trigonal In4Ga2N3As3 [P3m1] was studied in DFT (r2SCAN), where its atomic volume equals 19.8 Å^3/atom. Within mBEEF, tetragonal TaFePtPd [I-4m2] is found to have an atomic volume of 14.4 Å^3/atom. CdZn3Te4 [P-4m2] (-1.6% biaxial strain in the (001) plane) was studied in Stillinger-Weber (force field), where its atomic volume equals 29.3 Å^3/atom. Within PET-MAD-S 1.6 (machine-learned potential), cubic magnesium telluride [F-43m] (-1% uniaxial strain along [001]) is found to have an atomic volume of 33.7 Å^3/atom. When unstrained MgTe (P63mc) is measured, the volume is 33.00 Å³/atom (diffraction). Within DFT (PBEsol), In3AuO6 [P-1] is found to have an atomic volume of 12.4 Å^3/atom. NaYIn2Br6 [R3] was studied in r²SCAN+rVV10+SOC, where its atomic volume equals 33.2 Å^3/atom. orthorhombic In3Ga2AlAs6 [C222] was studied in WC, where its atomic volume equals 25.7 Å^3/atom. Within r²SCAN+D3(BJ), trigonal CaAl2C2 [P-3m1] is found to have an atomic volume of 12.8 Å^3/atom. cubic CoRh2In [Fm-3m] was studied in MACE-MPA-0 (machine-learned potential), where its atomic volume equals 15.1 Å^3/atom. hexagonal HgInSe [P-6m2] was studied in DFT-LDA, where its atomic volume equals 27.3 Å^3/atom. WOF3 [Cmcm] (+0.8% biaxial strain in the (100) plane) was studied in optB88-vdW, where its atomic volume equals 12.9 Å^3/atom. tetragonal bismuth oxytelluride [I4/mmm] (+0.8% biaxial strain in the (110) plane) was studied in DFT (r2SCAN), where its atomic volume equals 20.6 Å^3/atom.